Relaxed structures from a DFT study of Rh on Hf's site in HfO2 (Pca21)

They can include metastable forms and reference structures, such as a clean host or a free molecule. Learned potentials proposed many of the starting structures, and made any amorphous part.

A periodic cell (Hf31O64Rh, charge -1), relaxed in r2SCAN with forces of up to 0.34 eV/Å left:
96
Lattice="10.4923 0 0 5.2462 -10.0601 0 5.2462 0 -10.1175" pbc="T T T"
Hf 18.579 -6.256 -10.1
Hf 13.29 -6.177 -10.11
Rh 10.9 -8.812 -9.882
O 14.534 -9.87 -8.871
O 19.822 -9.855 -8.91
O 17.16 -5.224 -8.852
O 11.92 -0.175 -8.864
O 11.903 -5.218 -8.841
O 9.283 -4.812 -8.839
O 14.531 -4.829 -8.844
O 6.684 -0.177 -8.831
O 16.447 -7.886 -8.303
O 8.567 -7.168 -8.267
O 13.821 -7.193 -8.305
O 5.956 -2.848 -8.317
O 11.208 -2.847 -8.324
O 8.564 -2.156 -8.312
O 13.823 -2.154 -8.277
O 11.169 -7.881 -8.105
Hf 12.962 -8.868 -7.56
Hf 18.216 -8.882 -7.613
Hf 15.578 -6.198 -7.584
Hf 7.689 -3.849 -7.589
Hf 12.944 -3.846 -7.57
Hf 10.323 -1.169 -7.606
Hf 5.075 -1.149 -7.613
Hf 10.299 -6.154 -7.548
O 9.087 -9.865 -6.347
O 14.34 -9.872 -6.346
O 6.443 -5.214 -6.319
O 11.694 -5.197 -6.306
O 9.057 -4.837 -6.308
O 14.319 -4.84 -6.313
O 6.466 -0.194 -6.324
O 11.714 -0.192 -6.345
O 7.179 -7.893 -5.789
O 15.039 -7.206 -5.788
O 7.157 -2.859 -5.782
O 12.408 -2.851 -5.772
O 4.542 -2.167 -5.776
O 9.792 -2.175 -5.812
O 12.437 -7.898 -5.732
O 9.792 -7.179 -5.725
Hf 10.668 -8.883 -5.062
Hf 15.922 -8.897 -5.077
Hf 8.047 -1.176 -5.067
Hf 13.293 -1.167 -5.064
Hf 8.033 -6.215 -5.032
Hf 13.304 -6.202 -5.029
Hf 5.414 -3.853 -5.04
Hf 10.658 -3.835 -5.024
O 9.277 -9.872 -3.811
O 14.538 -9.872 -3.841
O 6.674 -5.207 -3.788
O 11.918 -5.217 -3.791
O 9.297 -4.863 -3.788
O 14.545 -4.86 -3.776
O 6.658 -0.204 -3.798
O 11.902 -0.193 -3.812
O 5.954 -7.883 -3.285
O 3.321 -2.182 -3.26
O 8.59 -2.217 -3.318
O 11.174 -7.896 -3.249
O 8.551 -7.204 -3.211
O 13.82 -7.209 -3.23
O 5.948 -2.855 -3.244
O 11.196 -2.864 -3.233
Hf 7.649 -8.901 -2.508
Hf 12.933 -8.906 -2.528
Hf 5.081 -6.258 -2.469
Hf 10.321 -6.214 -2.524
Hf 7.703 -3.853 -2.532
Hf 12.946 -3.868 -2.517
Hf 5.061 -1.169 -2.535
Hf 10.298 -1.146 -2.494
O 8.888 -0.014 -1.414
O 9.041 -9.883 -1.279
O 6.465 -5.209 -1.258
O 11.705 -5.228 -1.271
O 9.081 -4.84 -1.265
O 1.183 -0.187 -1.283
O 6.361 -0.171 -1.262
O 3.834 -4.872 -1.249
O 7.213 -7.875 -0.692
O 12.414 -7.904 -0.713
O 4.584 -7.228 -0.679
O 9.794 -7.188 -0.71
O 1.922 -2.867 -0.722
O 7.152 -2.849 -0.736
O 4.518 -2.187 -0.731
O 9.785 -2.215 -0.715
Hf 10.649 -8.878 0
Hf 5.415 -3.854 -0.004
Hf 10.677 -3.871 -0.003
Hf 2.773 -1.165 -0.02
Hf 8.043 -1.17 -0.004

A periodic cell (Hf31O64Rh, charge +1, atomic moments summing to 1.9 μB), relaxed in r2SCAN with forces of up to 0.27 eV/Å left:
96
Lattice="10.4923 0 0 5.2462 -10.0601 0 5.2462 0 -10.1175" pbc="T T T"
Hf 15.903 -8.878 -10.105
Hf 13.321 -6.153 -10.078
Hf 18.48 -6.217 -10.053
Hf 10.673 -3.878 -10.113
Hf 8.059 -1.201 -10.111
Rh 10.903 -8.806 -9.931
O 19.87 -9.83 -8.971
O 14.565 -9.875 -8.857
O 6.7 -0.115 -8.869
O 11.912 -5.212 -8.824
O 17.159 -5.201 -8.838
O 9.282 -4.817 -8.842
O 14.538 -4.826 -8.84
O 11.949 -0.155 -8.847
O 16.463 -7.852 -8.319
O 8.579 -7.165 -8.278
O 13.836 -7.187 -8.287
O 5.973 -2.817 -8.331
O 11.211 -2.837 -8.347
O 8.574 -2.144 -8.308
O 13.828 -2.135 -8.293
O 11.184 -7.884 -8.201
Hf 18.208 -8.857 -7.589
Hf 15.574 -6.193 -7.556
Hf 7.696 -3.829 -7.57
Hf 12.944 -3.824 -7.561
Hf 10.351 -1.167 -7.585
Hf 5.072 -1.143 -7.616
Hf 13.004 -8.864 -7.541
Hf 10.303 -6.142 -7.537
O 9.089 -9.86 -6.362
O 14.352 -9.861 -6.332
O 6.45 -5.2 -6.313
O 11.694 -5.19 -6.293
O 9.068 -4.832 -6.31
O 14.314 -4.833 -6.31
O 6.478 -0.186 -6.346
O 11.714 -0.178 -6.316
O 7.169 -7.883 -5.783
O 12.418 -7.877 -5.772
O 9.785 -7.192 -5.758
O 15.038 -7.199 -5.761
O 7.156 -2.85 -5.783
O 12.398 -2.836 -5.783
O 4.539 -2.154 -5.799
O 9.789 -2.174 -5.812
Hf 10.666 -8.889 -5.068
Hf 5.41 -3.826 -5.06
Hf 8.05 -1.17 -5.072
Hf 13.29 -1.163 -5.065
Hf 15.92 -8.887 -5.048
Hf 8.041 -6.21 -5.044
Hf 13.288 -6.193 -5.034
Hf 10.66 -3.826 -5.013
O 9.27 -9.865 -3.81
O 14.525 -9.873 -3.836
O 6.646 -5.227 -3.785
O 11.918 -5.219 -3.773
O 9.285 -4.867 -3.789
O 14.536 -4.836 -3.787
O 6.647 -0.21 -3.808
O 11.904 -0.207 -3.766
O 11.173 -7.887 -3.269
O 3.323 -2.192 -3.277
O 8.588 -2.225 -3.319
O 5.961 -7.886 -3.242
O 8.547 -7.206 -3.221
O 13.842 -7.211 -3.223
O 5.948 -2.868 -3.246
O 11.198 -2.87 -3.221
Hf 5.097 -6.193 -2.582
Hf 7.681 -8.902 -2.529
Hf 12.92 -8.903 -2.545
Hf 10.316 -6.214 -2.523
Hf 7.702 -3.855 -2.539
Hf 12.938 -3.862 -2.51
Hf 5.054 -1.184 -2.541
Hf 10.262 -1.159 -2.502
O 8.86 -0.015 -1.417
O 9.014 -9.915 -1.271
O 9.072 -4.839 -1.26
O 6.346 -0.178 -1.253
O 6.448 -5.302 -1.236
O 11.685 -5.223 -1.244
O 3.837 -5 -1.244
O 1.096 -0.095 -1.231
O 4.51 -2.236 -0.751
O 12.433 -7.882 -0.728
O 9.766 -7.213 -0.723
O 1.918 -2.851 -0.733
O 7.15 -2.885 -0.75
O 9.77 -2.208 -0.727
O 7.223 -7.933 -0.612
O 4.619 -7.474 -0.604
Hf 10.66 -3.844 -0.003
Hf 8.018 -1.184 -0.016

A periodic cell (Hf31O64Rh, charge +3, atomic moments summing to 1.9 μB), relaxed in r2SCAN with forces of up to 0.48 eV/Å left:
96
Lattice="10.4923 0 0 5.2462 -10.0601 0 5.2462 0 -10.1175" pbc="T T T"
Hf 15.945 -8.881 -10.115
Hf 13.303 -6.183 -10.095
Hf 10.67 -3.901 -10.094
Hf 8.152 -1.237 -10.093
Hf 18.339 -6.184 -10.03
Hf 13.279 -1.218 -10.044
Rh 11.04 -9.079 -9.844
O 14.859 -0.005 -9.011
O 9.241 -4.836 -8.856
O 14.503 -4.817 -8.857
O 14.691 -9.9 -8.819
O 11.874 -5.245 -8.835
O 17.1 -5.155 -8.838
O 12.068 -0.079 -8.818
O 6.921 -0.178 -8.73
O 16.49 -7.772 -8.378
O 8.632 -7.247 -8.417
O 11.226 -2.831 -8.358
O 11.202 -7.923 -8.257
O 13.828 -7.181 -8.307
O 5.975 -2.825 -8.343
O 8.633 -2.182 -8.298
O 13.834 -2.168 -8.299
Hf 10.288 -6.16 -7.581
Hf 15.547 -6.157 -7.567
Hf 12.929 -3.851 -7.579
Hf 7.705 -3.825 -7.572
Hf 13.071 -8.832 -7.463
Hf 18.15 -8.772 -7.488
Hf 5.143 -1.224 -7.502
Hf 10.374 -1.191 -7.521
O 9.063 -9.867 -6.405
O 14.337 -9.882 -6.264
O 6.454 -5.191 -6.32
O 11.686 -5.206 -6.316
O 9.079 -4.829 -6.326
O 14.317 -4.813 -6.316
O 6.461 -0.156 -6.306
O 11.68 -0.135 -6.273
O 12.38 -7.857 -5.751
O 7.101 -7.832 -5.759
O 9.711 -7.215 -5.846
O 14.993 -7.211 -5.808
O 7.129 -2.813 -5.813
O 12.371 -2.816 -5.817
O 9.768 -2.175 -5.751
O 4.513 -2.148 -5.747
Hf 10.609 -8.88 -5.102
Hf 13.262 -6.165 -5.057
Hf 5.414 -3.821 -5.062
Hf 13.26 -1.157 -5.052
Hf 15.872 -8.865 -4.993
Hf 8.036 -6.168 -5.04
Hf 10.664 -3.852 -5.043
Hf 8.025 -1.17 -5.026
O 9.246 -9.846 -3.819
O 6.632 -5.197 -3.799
O 11.915 -5.192 -3.769
O 9.269 -4.829 -3.79
O 14.524 -4.792 -3.796
O 6.597 -0.174 -3.813
O 14.495 -9.88 -3.746
O 11.895 -0.178 -3.739
O 11.136 -7.833 -3.326
O 13.859 -7.194 -3.3
O 5.968 -2.843 -3.256
O 3.316 -2.171 -3.256
O 5.959 -7.872 -3.217
O 8.537 -7.18 -3.233
O 11.222 -2.846 -3.246
O 8.58 -2.164 -3.23
Hf 5.106 -6.138 -2.665
Hf 12.815 -8.795 -2.642
Hf 5.063 -1.167 -2.554
Hf 10.349 -1.194 -2.563
Hf 7.706 -8.873 -2.51
Hf 10.292 -6.175 -2.506
Hf 12.953 -3.859 -2.493
Hf 7.691 -3.831 -2.513
O 9.092 -9.905 -1.257
O 14.267 -9.506 -1.256
O 6.414 -5.297 -1.257
O 3.813 -5.169 -1.25
O 9.049 -4.819 -1.255
O 6.498 -0.201 -1.265
O 11.628 -5.151 -1.242
O 1.181 -0.21 -1.178
O 14.924 -8.286 -0.789
O 12.339 -7.785 -0.847
O 4.531 -2.284 -0.795
O 9.75 -2.082 -0.781
O 9.736 -7.221 -0.737
O 1.926 -2.86 -0.708
O 7.173 -2.897 -0.686
O 7.173 -7.948 -0.626
Hf 10.615 -3.788 -0.007

A periodic cell (Hf31O64Rh, charge +3, atomic moments summing to 3.6 μB), relaxed in r2SCAN with forces of up to 0.21 eV/Å left:
96
Lattice="10.4923 0 0 5.2462 -10.0601 0 5.2462 0 -10.1175" pbc="T T T"
Hf 15.904 -8.869 -10.088
Hf 13.329 -6.142 -10.075
Hf 10.671 -3.889 -10.11
Hf 8.087 -1.239 -10.08
Hf 18.462 -6.214 -10.041
Rh 10.917 -8.82 -9.925
O 19.947 -9.837 -9.023
O 6.742 -0.102 -8.857
O 14.599 -9.89 -8.844
O 11.903 -5.218 -8.822
O 17.152 -5.198 -8.834
O 9.276 -4.814 -8.835
O 14.532 -4.822 -8.837
O 11.988 -0.137 -8.828
O 11.234 -2.83 -8.358
O 11.2 -7.86 -8.289
O 16.462 -7.834 -8.319
O 8.611 -7.185 -8.289
O 13.823 -7.196 -8.303
O 5.993 -2.808 -8.345
O 8.601 -2.158 -8.295
O 13.848 -2.129 -8.302
Hf 18.181 -8.825 -7.553
Hf 7.698 -3.837 -7.565
Hf 12.953 -3.825 -7.561
Hf 5.095 -1.161 -7.603
Hf 10.38 -1.171 -7.567
Hf 13.055 -8.878 -7.515
Hf 15.569 -6.183 -7.547
Hf 10.294 -6.103 -7.527
O 9.098 -9.853 -6.4
O 6.48 -0.173 -6.35
O 14.362 -9.875 -6.323
O 6.452 -5.199 -6.315
O 11.7 -5.182 -6.298
O 9.072 -4.83 -6.308
O 14.314 -4.833 -6.304
O 11.712 -0.166 -6.293
O 7.153 -7.871 -5.772
O 12.404 -7.87 -5.791
O 9.778 -7.197 -5.783
O 15.021 -7.21 -5.775
O 7.142 -2.843 -5.786
O 12.387 -2.818 -5.795
O 4.53 -2.155 -5.802
O 9.781 -2.18 -5.797
Hf 10.663 -8.881 -5.066
Hf 5.401 -3.837 -5.071
Hf 8.036 -1.166 -5.077
Hf 13.282 -1.146 -5.085
Hf 15.908 -8.882 -5.028
Hf 8.04 -6.206 -5.038
Hf 13.282 -6.197 -5.031
Hf 10.661 -3.837 -5.029
O 9.258 -9.867 -3.821
O 14.514 -9.876 -3.834
O 6.638 -5.223 -3.788
O 11.914 -5.212 -3.772
O 9.286 -4.859 -3.785
O 14.537 -4.833 -3.781
O 6.638 -0.217 -3.802
O 11.906 -0.221 -3.737
O 11.177 -7.885 -3.278
O 5.952 -2.846 -3.253
O 3.328 -2.223 -3.299
O 8.593 -2.246 -3.318
O 5.964 -7.89 -3.234
O 8.551 -7.205 -3.23
O 13.846 -7.215 -3.228
O 11.209 -2.846 -3.229
Hf 5.096 -6.197 -2.591
Hf 7.69 -8.891 -2.537
Hf 12.909 -8.9 -2.543
Hf 10.322 -6.218 -2.524
Hf 7.699 -3.897 -2.527
Hf 12.951 -3.907 -2.495
Hf 5.049 -1.151 -2.527
Hf 10.244 -1.131 -2.497
O 8.825 -0.037 -1.425
O 8.967 -9.941 -1.27
O 9.083 -4.835 -1.256
O 6.453 -5.31 -1.238
O 11.685 -5.22 -1.244
O 3.841 -5.022 -1.236
O 6.317 -0.172 -1.237
O 1.018 -0.042 -1.207
O 7.145 -2.891 -0.757
O 1.908 -2.841 -0.751
O 4.509 -2.255 -0.763
O 12.434 -7.878 -0.73
O 9.755 -7.221 -0.733
O 9.772 -2.203 -0.73
O 7.216 -7.931 -0.612
O 4.623 -7.501 -0.626
Hf 10.66 -3.849 -0.002
Hf 7.992 -1.201 -0.022

A periodic cell (Hf31O64Rh, charge -3), relaxed in r2SCAN with forces of up to 0.18 eV/Å left:
96
Lattice="10.4923 0 0 5.2462 -10.0601 0 5.2462 0 -10.1175" pbc="T T T"
Hf 13.269 -6.199 -10.109
Hf 18.549 -6.2 -10.101
Hf 10.641 -3.86 -10.113
Hf 15.911 -3.847 -10.087
Hf 8.025 -1.154 -10.085
Hf 13.296 -1.169 -10.076
O 14.528 -9.891 -8.878
O 11.841 -0.227 -8.884
O 19.654 -9.953 -8.816
O 11.887 -5.241 -8.843
O 17.13 -5.237 -8.83
O 14.517 -4.865 -8.847
O 9.259 -4.824 -8.842
O 6.723 -0.305 -8.741
O 16.436 -7.91 -8.331
O 8.555 -7.183 -8.295
O 13.81 -7.228 -8.338
O 5.933 -2.879 -8.283
O 11.197 -2.88 -8.292
O 8.601 -2.217 -8.274
O 13.833 -2.247 -8.312
O 11.2 -7.895 -7.884
Hf 18.23 -8.928 -7.671
Hf 12.874 -8.904 -7.595
Hf 15.558 -6.227 -7.602
Hf 7.68 -3.874 -7.566
Hf 12.931 -3.878 -7.574
Hf 10.307 -1.185 -7.606
Hf 5.087 -1.097 -7.646
Hf 10.281 -6.232 -7.534
O 14.333 -9.894 -6.361
O 11.735 -0.216 -6.369
O 9.099 -9.847 -6.316
O 6.409 -5.222 -6.302
O 11.687 -5.227 -6.288
O 9.027 -4.854 -6.281
O 14.31 -4.843 -6.32
O 6.452 -0.204 -6.273
O 7.196 -7.895 -5.902
O 15.012 -7.214 -5.84
O 12.415 -2.863 -5.762
O 7.164 -2.846 -5.771
O 4.536 -2.162 -5.776
O 9.798 -2.173 -5.767
O 9.776 -7.155 -5.664
O 12.483 -7.945 -5.601
Hf 10.673 -8.865 -5.065
Hf 15.945 -8.881 -5.139
Hf 8.043 -1.153 -5.063
Hf 13.309 -1.166 -5.07
Hf 7.976 -6.26 -4.994
Hf 13.303 -6.203 -5.032
Hf 10.657 -3.852 -5.024
Hf 5.419 -3.834 -5.04
O 9.288 -9.88 -3.81
O 14.541 -9.824 -3.841
O 11.93 -5.206 -3.769
O 6.721 -5.101 -3.789
O 14.564 -4.856 -3.788
O 9.312 -4.834 -3.761
O 6.666 -0.185 -3.78
O 11.882 -0.139 -3.846
O 6.103 -7.661 -3.588
O 8.585 -2.158 -3.275
O 11.185 -7.891 -3.205
O 8.599 -7.204 -3.216
O 13.84 -7.185 -3.23
O 5.947 -2.812 -3.236
O 11.204 -2.837 -3.235
O 3.321 -2.168 -3.25
Hf 7.638 -8.882 -2.513
Hf 12.945 -8.876 -2.542
Hf 5.092 -6.26 -2.486
Hf 10.318 -6.199 -2.51
Hf 7.712 -3.813 -2.506
Hf 12.942 -3.836 -2.496
Hf 5.067 -1.141 -2.517
Hf 10.32 -1.114 -2.509
O 14.2 -9.968 -1.329
O 9.096 -9.825 -1.273
O 6.452 -5.189 -1.267
O 11.693 -5.219 -1.252
O 3.832 -4.785 -1.258
O 9.068 -4.835 -1.252
O 1.378 -0.426 -1.311
O 6.428 -0.177 -1.273
Rh 5.419 -8.841 -0.925
O 7.179 -7.825 -0.8
O 12.413 -7.89 -0.712
O 9.79 -7.177 -0.699
O 4.497 -7.07 -0.719
O 7.148 -2.857 -0.701
O 4.541 -2.156 -0.709
O 9.786 -2.193 -0.728
O 1.942 -2.919 -0.649
Hf 10.647 -8.892 -0.02

A periodic cell (Hf31O64Rh, charge -2, atomic moments summing to 1 μB), relaxed in r2SCAN with forces of up to 0.16 eV/Å left:
96
Lattice="10.4923 0 0 5.2462 -10.0601 0 5.2462 0 -10.1175" pbc="T T T"
Hf 18.56 -6.226 -10.106
Hf 15.92 -3.871 -10.109
Rh 10.811 -8.704 -9.88
O 14.52 -9.876 -8.884
O 19.738 -9.827 -8.892
O 6.65 -0.172 -8.859
O 11.887 -0.194 -8.882
O 11.883 -5.244 -8.835
O 17.136 -5.228 -8.84
O 9.263 -4.805 -8.85
O 14.515 -4.833 -8.843
O 16.433 -7.894 -8.3
O 8.557 -7.154 -8.253
O 13.796 -7.205 -8.309
O 11.201 -2.864 -8.314
O 5.943 -2.848 -8.301
O 8.561 -2.156 -8.291
O 13.821 -2.155 -8.292
O 11.168 -7.919 -7.771
Hf 12.934 -8.891 -7.564
Hf 18.207 -8.892 -7.633
Hf 15.563 -6.2 -7.587
Hf 12.945 -3.853 -7.58
Hf 7.684 -3.846 -7.591
Hf 10.313 -1.171 -7.618
Hf 5.075 -1.113 -7.645
Hf 10.291 -6.175 -7.517
O 9.101 -9.851 -6.351
O 14.353 -9.878 -6.356
O 11.725 -0.192 -6.379
O 6.439 -5.214 -6.317
O 11.708 -5.208 -6.293
O 9.062 -4.832 -6.307
O 14.32 -4.837 -6.317
O 6.486 -0.233 -6.321
O 7.187 -7.892 -5.792
O 15.051 -7.193 -5.788
O 7.175 -2.874 -5.765
O 12.416 -2.852 -5.776
O 4.552 -2.163 -5.793
O 9.807 -2.172 -5.799
O 12.515 -7.958 -5.601
O 9.797 -7.136 -5.642
Hf 10.694 -8.865 -5.09
Hf 15.928 -8.9 -5.097
Hf 8.056 -1.177 -5.067
Hf 13.311 -1.162 -5.082
Hf 8.028 -6.214 -5.019
Hf 13.313 -6.203 -5.015
Hf 5.416 -3.844 -5.047
Hf 10.668 -3.841 -5.022
O 11.901 -0.17 -3.877
O 9.291 -9.873 -3.827
O 14.542 -9.864 -3.847
O 6.679 -5.198 -3.778
O 11.924 -5.214 -3.779
O 14.554 -4.857 -3.781
O 9.298 -4.848 -3.78
O 6.662 -0.205 -3.801
O 5.95 -7.887 -3.293
O 3.331 -2.179 -3.271
O 8.595 -2.208 -3.303
O 11.171 -7.908 -3.22
O 8.55 -7.197 -3.202
O 13.823 -7.191 -3.201
O 11.203 -2.861 -3.229
O 5.952 -2.847 -3.246
Hf 7.655 -8.923 -2.521
Hf 12.946 -8.906 -2.54
Hf 5.086 -6.252 -2.471
Hf 10.312 -6.221 -2.521
Hf 12.947 -3.854 -2.506
Hf 7.707 -3.843 -2.523
Hf 5.076 -1.151 -2.546
Hf 10.329 -1.135 -2.495
O 14.191 -10.041 -1.41
O 1.393 -0.395 -1.406
O 9.114 -9.835 -1.282
O 6.455 -5.193 -1.252
O 11.698 -5.237 -1.265
O 3.835 -4.84 -1.261
O 9.069 -4.843 -1.259
O 6.41 -0.183 -1.275
O 7.186 -7.86 -0.774
O 12.419 -7.909 -0.702
O 9.797 -7.178 -0.691
O 4.541 -7.149 -0.683
O 1.95 -2.925 -0.665
O 7.157 -2.845 -0.724
O 4.524 -2.171 -0.738
O 9.8 -2.202 -0.712
Hf 10.655 -8.887 -0.017
Hf 8.02 -6.209 -0.004
Hf 5.403 -3.852 -0.001
Hf 2.773 -1.145 -0.039
Hf 8.052 -1.149 -0.017

A periodic cell (Hf31O64Rh, atomic moments summing to 1 μB), relaxed in r2SCAN with forces of up to 0.16 eV/Å left:
96
Lattice="10.4923 0 0 5.2462 -10.0601 0 5.2462 0 -10.1175" pbc="T T T"
Hf 15.898 -8.88 -10.112
Hf 18.543 -6.253 -10.083
Hf 13.295 -6.176 -10.098
Hf 10.67 -3.859 -10.114
Rh 10.858 -8.814 -9.938
O 14.544 -9.872 -8.857
O 19.835 -9.838 -8.929
O 11.928 -0.172 -8.852
O 6.67 -0.143 -8.853
O 11.912 -5.211 -8.833
O 17.165 -5.22 -8.847
O 9.287 -4.817 -8.835
O 14.537 -4.829 -8.84
O 16.453 -7.873 -8.312
O 8.58 -7.174 -8.274
O 13.828 -7.195 -8.303
O 5.963 -2.837 -8.323
O 11.207 -2.844 -8.324
O 8.563 -2.15 -8.308
O 13.823 -2.145 -8.287
O 11.197 -7.872 -8.243
Hf 12.986 -8.875 -7.557
Hf 18.208 -8.874 -7.599
Hf 15.574 -6.199 -7.573
Hf 10.305 -6.15 -7.552
Hf 7.69 -3.846 -7.579
Hf 12.946 -3.837 -7.565
Hf 5.07 -1.154 -7.61
Hf 10.336 -1.17 -7.589
O 9.086 -9.868 -6.35
O 14.339 -9.871 -6.336
O 6.447 -5.212 -6.315
O 11.695 -5.197 -6.303
O 9.066 -4.838 -6.31
O 14.317 -4.841 -6.308
O 6.469 -0.188 -6.338
O 11.712 -0.189 -6.321
O 7.175 -7.889 -5.789
O 12.416 -7.879 -5.781
O 9.792 -7.195 -5.765
O 15.034 -7.212 -5.782
O 7.159 -2.858 -5.78
O 12.408 -2.846 -5.774
O 4.543 -2.167 -5.783
O 9.792 -2.176 -5.805
Hf 10.666 -8.888 -5.062
Hf 15.922 -8.892 -5.058
Hf 8.05 -1.179 -5.064
Hf 13.295 -1.169 -5.057
Hf 8.039 -6.214 -5.04
Hf 13.301 -6.204 -5.031
Hf 5.414 -3.847 -5.042
Hf 10.665 -3.833 -5.02
O 9.28 -9.87 -3.806
O 14.534 -9.874 -3.831
O 6.666 -5.221 -3.782
O 11.922 -5.22 -3.784
O 9.294 -4.862 -3.788
O 14.549 -4.859 -3.771
O 6.657 -0.203 -3.803
O 11.909 -0.206 -3.769
O 5.959 -7.884 -3.278
O 11.181 -7.887 -3.267
O 3.326 -2.192 -3.263
O 8.586 -2.211 -3.303
O 8.559 -7.206 -3.23
O 13.831 -7.215 -3.228
O 5.951 -2.859 -3.245
O 11.197 -2.867 -3.227
Hf 7.666 -8.886 -2.51
Hf 12.929 -8.904 -2.533
Hf 5.099 -6.239 -2.503
Hf 10.321 -6.213 -2.522
Hf 7.701 -3.856 -2.527
Hf 12.945 -3.87 -2.513
Hf 5.057 -1.178 -2.534
Hf 10.279 -1.158 -2.498
O 14.15 -10.042 -1.388
O 9.029 -9.898 -1.271
O 6.457 -5.222 -1.252
O 11.697 -5.226 -1.257
O 9.076 -4.843 -1.26
O 6.366 -0.176 -1.258
O 3.833 -4.925 -1.239
O 1.132 -0.119 -1.231
O 7.183 -7.874 -0.689
O 12.408 -7.894 -0.723
O 4.6 -7.319 -0.665
O 9.771 -7.208 -0.724
O 7.153 -2.856 -0.737
O 1.919 -2.85 -0.733
O 4.517 -2.205 -0.734
O 9.78 -2.209 -0.717
Hf 10.671 -3.861 -0.002
Hf 2.792 -1.182 0.001
Hf 8.034 -1.173 -0.007

A periodic cell (Hf31O64Rh, charge +2, atomic moments summing to 2.8 μB), relaxed in r2SCAN with forces of up to 0.20 eV/Å left:
96
Lattice="10.4923 0 0 5.2462 -10.0601 0 5.2462 0 -10.1175" pbc="T T T"
Hf 15.904 -8.877 -10.098
Hf 18.461 -6.208 -10.05
Hf 13.33 -6.135 -10.082
Hf 10.673 -3.888 -10.115
Hf 8.089 -1.232 -10.085
Rh 10.918 -8.821 -9.927
O 19.938 -9.835 -9.011
O 6.739 -0.101 -8.859
O 14.597 -9.887 -8.842
O 11.902 -5.22 -8.819
O 17.153 -5.2 -8.833
O 9.273 -4.812 -8.84
O 14.532 -4.825 -8.841
O 11.985 -0.136 -8.837
O 11.224 -2.835 -8.356
O 11.194 -7.858 -8.293
O 16.459 -7.837 -8.32
O 8.608 -7.184 -8.29
O 13.816 -7.197 -8.303
O 5.984 -2.815 -8.341
O 8.589 -2.148 -8.292
O 13.839 -2.124 -8.296
Hf 18.183 -8.833 -7.557
Hf 7.691 -3.83 -7.564
Hf 12.946 -3.816 -7.559
Hf 5.086 -1.169 -7.598
Hf 10.375 -1.177 -7.567
Hf 13.054 -8.884 -7.511
Hf 15.568 -6.183 -7.547
Hf 10.288 -6.094 -7.523
O 9.093 -9.855 -6.392
O 6.479 -0.172 -6.355
O 14.359 -9.876 -6.32
O 6.444 -5.198 -6.313
O 11.691 -5.178 -6.291
O 9.065 -4.832 -6.312
O 14.309 -4.835 -6.309
O 11.712 -0.167 -6.299
O 7.155 -7.873 -5.774
O 12.404 -7.869 -5.793
O 9.78 -7.197 -5.784
O 15.021 -7.21 -5.774
O 7.146 -2.848 -5.785
O 12.394 -2.824 -5.791
O 4.537 -2.151 -5.798
O 9.787 -2.175 -5.801
Hf 10.661 -8.885 -5.065
Hf 5.403 -3.828 -5.051
Hf 8.042 -1.179 -5.062
Hf 13.287 -1.158 -5.062
Hf 15.91 -8.887 -5.029
Hf 8.038 -6.204 -5.037
Hf 13.279 -6.193 -5.03
Hf 10.661 -3.82 -5.002
O 9.263 -9.861 -3.817
O 14.518 -9.876 -3.832
O 6.642 -5.226 -3.787
O 11.918 -5.217 -3.77
O 9.283 -4.871 -3.791
O 14.532 -4.84 -3.788
O 6.637 -0.211 -3.809
O 11.9 -0.212 -3.745
O 11.179 -7.881 -3.278
O 3.327 -2.198 -3.286
O 8.588 -2.23 -3.318
O 5.966 -7.886 -3.235
O 8.552 -7.209 -3.228
O 13.848 -7.22 -3.227
O 5.95 -2.869 -3.243
O 11.2 -2.871 -3.216
Hf 5.096 -6.189 -2.593
Hf 7.693 -8.901 -2.54
Hf 12.912 -8.911 -2.546
Hf 10.324 -6.21 -2.525
Hf 7.702 -3.864 -2.542
Hf 12.944 -3.864 -2.512
Hf 5.049 -1.185 -2.542
Hf 10.244 -1.166 -2.508
O 8.84 -0.03 -1.421
O 8.98 -9.932 -1.266
O 9.081 -4.832 -1.261
O 6.454 -5.315 -1.235
O 11.688 -5.22 -1.242
O 3.84 -5.014 -1.241
O 6.323 -0.176 -1.247
O 1.029 -0.053 -1.214
O 4.513 -2.249 -0.752
O 12.435 -7.879 -0.731
O 9.756 -7.219 -0.729
O 7.149 -2.895 -0.749
O 1.913 -2.842 -0.737
O 9.773 -2.199 -0.72
O 7.215 -7.933 -0.613
O 4.624 -7.494 -0.626
Hf 10.659 -3.846 -0.008
Hf 7.999 -1.2 -0.025
